Compound & Space group & System & Theory & Remark & Result & experimental value \\
\hline
InGaCdO4 & #160 & - & r2SCAN meta-GGA & - & V/N 13 A^3/atom & - \\
GeZrO3 & #38 & at 1.5 GPa & DFT (PBEsol) & - & V/N 14 A^3/atom & - \\
B27 titanium monosilicide & - & +0.75% biaxial strain in the (001) plane & PET-MAD-S 1.6 (machine-learned potential) & - & V/N 15 A^3/atom & - \\
rock-salt rubidium iodide & #225 & - & DFT-LDA & - & V/N 45 A^3/atom & volume 49.47 Å³/atom (diffraction) \\
HfZrN2 & #123 & - & DFT (PBEsol) & - & lowest zone-centre optic mode frequency (negative when imaginary) 176.6 cm-1 & - \\
Ga4SbAs3 & P-43m & - & DFT (PBEsol) & - & K_0 64 GPa & - \\
HfW2Ta3N6 & #25 & - & MACE-MPA-0 (machine-learned potential) & - & V/N 11 A^3/atom & - \\
GeSi5N8 & #166 & -1.5% biaxial strain in the (0001) plane & DFT (PBEsol) & - & lowest zone-centre optic mode frequency (negative when imaginary) 227.0 cm-1; mean electronic dielectric constant ε_∞ 5.467; static refractive index n(0) averaged over directions 2.338; birefringence (n_e − n_o) 0.052 & - \\
Ge3SO6 & #63 & at 1 GPa & PBE0@PBE & - & theoretical band-gap energy 4.7 eV & - \\
PtNbSe2Te2 & #156 & - & DFT (PBEsol) & - & N(E) within ~0.2 eV of E_F 0.553 states/eV per atom & - \\
hexagonal lutetium oxide & - & - & PET-OMat-S (machine-learned potential) & without LO-TO splitting & highest-frequency Γ mode without LO–TO splitting 526 cm-1 & Lu2O3 (Ia-3): highest zone-centre phonon 612 cm⁻¹ (Raman) \\
CoNi3Si8 & #65 & - & LAK & - & N(E) within ~0.4 eV of E_F 0.165 states/eV per atom & - \\
IrCoAl2 & I4/mmm & - & DFT (PBEsol) & - & theoretical band-gap energy 0.0 eV & - \\
LaYNb2O8 & #3 & +1.5% biaxial strain in the (100) plane, other dimensions held & DFT (PBEsol) & - & average electron effective mass 1.86 m₀ & - \\
ZnFeTe2 & #47 & - & MACE-MPA-0 (machine-learned potential) & doubtful & enthalpy of formation 0.1 eV atom⁻¹ & - \\
CdMgSSe & P3m1 & - & DFT (PBE) & - & enthalpy of formation -1.0 eV atom⁻¹ & - \\
rutile GeO2 & P42/mnm & +1.5% biaxial strain in the (110) plane & DFT (PBE) & - & out-of-plane strain normal to (110) -0.437 % & - \\
palladium silicide (Pd2Si) & #225 & - & DFT (PBEsol) & - & lowest zone-centre optic mode frequency (negative when imaginary) 192.9 cm-1 & - \\
Ga2AlAs3 & #44 & - & HSE06@PBE & - & theoretical smallest direct gap 1.371 eV & - \\
InAl3As3Sb & #46 & - & HSE06+D3(BJ) & - & theoretical smallest direct gap 1.378 eV & - \\
HfCo6Ge4Si2 & #187 & - & r2SCAN meta-GGA & - & cell parameter a 4.960 Å; unit cell dimension c 7.582 Å; ρ 9.033 g/cm^3; mean NN distance 2.390 Å & - \\
W2MoSi6 & #21 & - & rev-vdW-DF2 & - & enthalpy of formation -0.3 eV atom⁻¹ & - \\
TiLi2Al & Fm-3m & - & r2SCAN meta-GGA & without LO-TO splitting & highest-frequency Γ mode without LO–TO splitting 478 cm-1 & - \\
H2YGaO4 & #6 & -2% biaxial strain in the (001) plane & DFT (PBE) & doubtful & hole conductivity effective mass (directional harmonic mean) 1.832 m₀ & - \\